HSE06 run on CuLuOSe (space group P4/nmm, #129) finished: magnetization M = 0.0 μB/atom
r2SCAN+D4 run on Lu₂Ge₂As₂Se₃ (space group P-3m1, #164) finished: magnetization M = 0.0 μB/atom
r2SCAN run on VCr₃S₆ (space group R3, #146) finished: magnetization M = 1.1 μB/atom; vs lab value: V0.25Cr0.75S1.5 (alloy, R-3): saturation moment per atom = 0.092 μB (5 K, SQUID)
PBE0 run on ZrPb₃F₁₀ (space group Pnma, #62) finished: magnetization M = 0.0 μB/atom
HSE06 run on CdB₆O₁₀ (space group C2, #5) finished: magnetization M = 0.0 μB/atom
HSE06 run on MoNbRa₂O₆ (space group Fm-3m, #225) finished: magnetization M = 0.0 μB/atom
HSEsol run on AgK₂I₃ (space group Pnma, #62) finished: magnetization M = 0.0 μB/atom
r2SCAN run on RhCrTe₂ (space group P-3m1, #164) finished: magnetization M = 0.0 μB/atom
r2SCAN+U run on CoTl₂O₃ (space group P2₁, #4) finished: magnetization M = 0.0 μB/atom
r2SCAN run on manganese phosphide (space group P6₃/mmc, #194) finished: magnetization M = 0.0 μB/atom; vs lab value: MnP (Pnma): saturation moment per atom = 0.6 μB (low-temperature saturation value)
r2SCAN+U run on Ca4MgO5 (space group R-3m) finished: magnetization M = 0.0 μB/atom
r2SCAN run on Y2TiB4N (space group P63/mmc) finished: magnetization M = 0.0 μB/atom
HSE06 run on AlYSiSe (space group P3m1, #156) finished: magnetization M = 0.0 μB/atom
rev-vdW-DF2 run on lead bromide iodide (space group Pnma, #62) finished: magnetization M = 0.0 μB/atom
r2SCAN run on Y₂GdH₄ (space group P3m1, #156) finished: magnetization M = 1.2 μB/atom
r2SCAN run on In₂CaAs₂ (space group P6₃/mmc, #194) finished: magnetization M = 0.0 μB/atom